First-principles data

With DD-RSH-CAM, we obtain for MgZn5S3Se3 (P3m1, #156) a calculated band gap of 3.42 eV.

Calculations on A15 V3Sn (uniaxial strain ε = -1.5% along [110]) with DFT-HSE06 yield an average volume per atom of 14.8 Å3/atom. In the lab, unstrained V3Sn (Pm-3n) shows a volume of 15.44 Å³/atom (diffraction).

With DFT-PBEsol, we obtain for In3P2As (P-3m1, #164) (uniaxial strain ε = +0.5% along [0001]) a density of states N(E) averaged over approximately EF ± 0.2 eV of 0.472 states/eV per atom, an intraband plasma frequency ωp (isotropic average) of 6.238 eV, a ħω_p,ab of 6.246 eV, a Drude plasma energy ħω_p along the c axis of 6.221 eV, a direction-averaged ρλ of 10.75 10⁻¹⁶ Ω m² and a product of resistivity and electron mean free path in the ab plane of 10.89 10⁻¹⁶ Ω m².

Calculations on GaPO4 (F-43m) with DFT-HSE06 yield a calculated lowest direct bandgap of 6.453 eV. Experiment gives GaPO4 (P3121) a band gap of 7.1 eV.

Calculations on TiO2(B) (C2/m) (+0.5% uniaxial strain along [010]) with DFT-PBEsol yield an average volume per atom of 11.8 Å3/atom. When unstrained TiO2 (P42/mnm) is measured, the volume is 10.39 Å³/atom (300 K, diffraction).

With r2SCAN+D3(BJ), we obtain for Al2B3P4As (R3m) a formation enthalpy of -0.28 eV atom⁻¹.

Calculations on ZrNiCuSi2 (I-4m2, #119) (uniaxial strain ε = +1.2% along [100]) with DFT-PBEsol yield a density of states N(E) averaged over approximately EF ± 0.2 eV of 0.278 states/eV per atom, a strain-induced change in total energy of 1.150 meV per atom and a uniaxial stress σ (positive in tension) of 2.337 GPa.

With PET-OMAD-S (machine-learned potential), we obtain for InBNP (P3m1, #156) (under 5 GPa) an average volume per atom of 13.3 Å3/atom.

Calculations on ZrTaNb (P3m1, #156) with LDA (VWN) yield a density of states N(E) averaged over approximately EF ± 0.2 eV of 1.398 states/eV per atom and a mean Fermi velocity ⟨vF⟩ of 2.882 10⁵ m/s.

Calculations on Ga7P4As3 (R3m, #160) with DFT-HSE06 yield a calculated band gap of 1.99 eV.

Calculations on HfAu (P4/mmm, #123) with N12 yield an average volume per atom of 18.7 Å3/atom.

With DFT-r2SCAN, we obtain for CdZnSn (P6_3mc, #186) (fixed MgZnSn cell) a ρ0 × λ (∥ c) of 14.07 10⁻¹⁶ Ω m².

With DFT-PBEsol, we obtain for Ba3AsBr3 (Pm-3m, #221) a lowest q = 0 optical phonon frequency ν_opt (minus sign if imaginary) of 24.01 cm⁻¹ and a birefringence (ne − no) of 0.000.

Calculations on InScGaY2N5 (Cm, #8) with evGW@r2SCAN yield a calculated lowest direct bandgap of 3.009 eV.

With PET-OMat-S (machine-learned potential), we obtain for Mn3Pd2 (P4/mmm, #123) (remark: not the ground state) a formation enthalpy of -0.13 eV atom⁻¹.

With optB88-vdW, we obtain for GeSH2 (Cm) an average volume per atom of 19.7 Å3/atom.

Calculations on ordered In0.5Al0.5N (P3m1, #156) with GW (G₀W₀@r2SCAN) yield a calculated lowest direct bandgap of 2.164 eV. In the lab, In0.5Al0.5N (alloy, wurtzite, P63mc) shows an optical gap of 2.56 eV (film, sputtered on sapphire, degenerate n-type 10^20-10^21 cm-3, Burstein-Moss shifted).

With PET-OMAD-S (machine-learned potential), we obtain for TiMo3 (Fm-3m) a bulk modulus B of 215 GPa.

With vdW-DF2, we obtain for Ba2AuP (Fm-3m, #225) a lowest q = 0 optical phonon frequency ν_opt (minus sign if imaginary) of 62.36 cm⁻¹.

Calculations on Heusler NbCo2Al (Fm-3m) (+1.6% biaxial strain in the (001) plane) with DFT-HSE06 yield a density of states N(E) averaged over approximately EF ± 0.2 eV of 0.285 states/eV per atom, a spin polarisation of the electronic states near the Fermi level of -19.07 %, a highest spin magnetic moment among all atomic sites of 1.494 Bohr magnetons, a strain-induced change in total energy of 5.927 meV per atom and a half-trace of the in-plane stress tensor (compression negative) of 4.259 GPa. Experimentally, unstrained NbCo2Al (Fm-3m) has an ordered moment of 0.67 μB (for Co).

Calculations on YScC (P2/m, #10) (uniaxial strain ε = +1.6% along [010]) with AM05 yield an average volume per atom of 20.0 Å3/atom.

With PET-OMAD-S+D3(BJ) (machine-learned potential), we obtain for ZnInGaSeS2Te (P1, #1) a Hill-averaged shear modulus GH of 22.94 GPa, a VRH Young's modulus of 58.39 GPa, a highest Γ-point phonon frequency of the simulation cell of 329.1 cm⁻¹, a mixing enthalpy with respect to P1 ZnInGaSe3Te and P1 ZnInGaS3Te of 0.897 meV per atom, a Poisson's ratio νH in the Hill approximation of 0.273 and a longitudinal sound speed in the polycrystalline material of 3.785 km/s.

With rVV10, we obtain for Hf2Zr2S3Se5 (P3m1) (-1.5% biaxial strain in the (0001) plane) (remark: doubtful: the gap is so narrow that the bands may be crossed or inverted) a calculated lowest direct bandgap of 0.811 eV.

Calculations on Ir (R-3m, #166) with MS0 yield an average volume per atom of 13.8 Å3/atom. Experimentally, Ir (Fm-3m) has a volume of 14.15 Å³/atom (diffraction).

With PET-MAD-S 1.6+D3(BJ) (machine-learned potential), we obtain for ordered In0.5Al0.5Cl3 (C2, #5) (under biaxial strain of +1% in the (001) plane) an average volume per atom of 24.7 Å3/atom.

With GFN1-xTB (tight binding), we obtain for AlB4P3As2 (R3m, #160) (under 1.5 GPa) (remark: without LO-TO splitting) a top zone-centre optical mode of 729 cm⁻¹.

With HSE12, we obtain for NaLi2Sb (Fm-3m, #225) a calculated band gap of 1.43 eV.

Calculations on NaLiAu2F8 (C2/m) with DFT-r2SCAN yield a mass per unit volume of 5.642 g cm⁻³, an average nearest-neighbour interatomic distance of 1.949 Å, a cell length a of 9.276 Å, a cell length b of 6.489 Å, a cell length c of 7.165 Å and an interaxial angle β in the conventional cell of 128.2 degrees.

With SevenNet-0 (machine-learned potential), we obtain for Hf2CuH2 (I4/mmm, #139) (remark: doubtful: it relaxed to a cell whose proportions differ from the given one's by over 8%) a Hill-averaged shear modulus GH of 20.82 GPa, a VRH Young's modulus of 58.99 GPa, an elastic stiffness c11 of 160.1 GPa, an elastic stiffness c12 of 119.2 GPa, an elastic stiffness c13 of 111.7 GPa and an elastic stiffness c33 of 112.0 GPa.

Calculations on CsNa2Au3Br6 (C2/m, #12) with B1WC yield a calculated band gap of 4.07 eV.

Calculations on MgCd2Zn3O6 (P3m1, #156) with DFT-PBEsol yield an average volume per atom of 13.1 Å3/atom.

With rev-vdW-DF2, we obtain for Ge2SnTe2S2 (Cm, #8) a density of states N(E) averaged over approximately EF ± 0.4 eV of 0.409 states/eV per atom, a Hill-averaged shear modulus GH of 10.54 GPa, a VRH Young's modulus of 28.54 GPa, a highest Γ-point phonon frequency of the simulation cell of 248.1 cm⁻¹, a Poisson's ratio νH in the Hill approximation of 0.354 and a longitudinal sound speed in the polycrystalline material of 3.010 km/s.